How well do first-principles methods describe BaPbSi2O6 (Cmcm)?

Volume
- experiment: 15.51 Å³/atom (296 K, diffraction)
- calculated, r2SCAN+rVV10: 15.4 Å³/atom
- calculated, r2SCAN: 15.67 Å³/atom